[HSE06] HgZnSe2 (P3m1): theoretical Eg^dir = 0.819 eV
[PBE+D3(BJ)] WMoS3Se (P3m1): lattice parameter a = 3.182 Å, c lattice constant = 24.51 Å
[PBEsol] Pd(110) surface, t_film = 4.1 Å: vacuum work function = 4.8 eV [expt.: work function 5.07 eV ((110) face, from a review of measurements)]
[LDA] GeSi5N8 (R-3m), neutral nitrogen vacancy defect (next to 4 Si), 28-atom host supercell, chemical potentials taken from the elemental phases (remark: doubtful: it includes the strain energy of another functional's geometry): defect formation energy = 5.5 eV
[PBEsol] In3Ga2Al3P8 (Cm): mean separation ⟨d⟩ between phosphorus and its 4 closest neighbors = 2.432 Å
[PET-OMAD-S+D3(BJ) (machine-learned potential)] AuI (P4_2/ncm), atomically thin sheet, N = 2 layers: energy of cleavage = 0.6 J/m2
[WC] RuCuAl4 (I422): mean atomic volume = 15 Å3/atom
[PBEsol] MgZnCl4 (P-4m2), Al substituting for Mg, 1 in 4 (remark: doubtful: the moment doesn't fit the electron count, so bands are partly filled on this k-mesh): total spin magnetic moment of the cell = 0.778 μB, maximum local spin moment = 0.587 μB
[PET-OMat-S (machine-learned potential)] TaNbN2 (P-6m2) (remark: without LO-TO splitting): highest phonon wavenumber at q = 0 (without LO–TO splitting) = 623 cm-1
[PBEsol] KBi4O6I (P6/mmm): mean atomic volume = 25 Å3/atom
[HSEsol] Al2CO(11-20) surface (R3m), t_film = 9.7 Å: valence band maximum below the vacuum level = 5.4 eV
[PBE] clausthalite (PbSe), neutral selenium vacancy defect, simulation box of 32 atoms (remark: doubtful: the moment doesn't fit the electron count, so bands are partly filled on this k-mesh): total spin magnetic moment of the cell = 0.750 μB, maximum local spin moment = 0.037 μB
[PBE] Ba2TiRuO6 (P4/mmm), titanium-site bismuth, 1 out of 4 (remark: doubtful): ΔE_sub = 7.8 eV
[PBEsol] BaSrO2(110) surface (P4/mmm), t_film = 10.7 Å: theoretical bandgap energy = 2.0 eV
[r2SCAN] In4Ga2TeSe5, atomically thin sheet: E_vac − E_CBM = 4.1 eV
[LDA] SmO (Fm-3m), samarium-site lanthanum, doped with 25% lanthanum: total spin magnetic moment of the cell = 18.03 μB, maximum local spin moment = 6.030 μB